{"formula": "MoHfN2", "sg": "P-6m2", "xc": "GGA-PBEsol", "density of states N(E) averaged over approximately EF ± 0.4 eV [states/eV per atom]": 0.537}
{"formula": "InSc3GaYN6", "sg": "Cm", "xc": "PET-OMAD-S (machine-learned potential)", "polycrystalline transverse sound velocity [km/s]": 4.046, "Debye temperature from elastic constants [K]": 590.5}
{"formula": "ilmenite TiNiO3", "case": "gallium substituting for nickel (Ga(Ni)), 1 in 8", "xc": "r²SCAN", "lattice parameter a [Å]": 5.024, "unit cell dimension c [Å]": 13.73, "average distance from the dopant site to its 6 nearest neighbors [Å]": 2.006, "relative change in volume per atom [%]": 0.015}
{"formula": "CuPt-ordered InGaSb2", "sg": "R3m", "case": "neutral Sb vacancy (next to 1 Ga and 3 In), 28-atom cell", "xc": "GGA-PBEsol", "mean radial shift ⟨Δr⟩ of the defect's first neighbours (negative if inward) [Å]": -0.345, "maximum host-atom displacement [Å]": 0.658}
{"formula": "PdRuSi4", "sg": "R-3m", "case": "(11-20) facet, 6.1 Å film", "xc": "MACE-MPA-0 (machine-learned potential)", "surface energy per unit area [J/m^2]": 1.1}
{"formula": "rock salt HfN", "sg": "Fm-3m", "xc": "r²SCAN", "cell volume per atom [Å³ per atom]": 12, "measured": "volume 11.53 Å³/atom (diffraction)"}
{"formula": "TiHf7C5", "sg": "Cm", "xc": "GGA-PBEsol", "E_f [eV/atom]": -0.8}
{"formula": "ordered Hg0.75Zn0.25Se0.5Te0.25S0.25", "sg": "Pm", "xc": "PET-MAD-S 1.6 (machine-learned potential)", "cell volume per atom [Å³ per atom]": 28}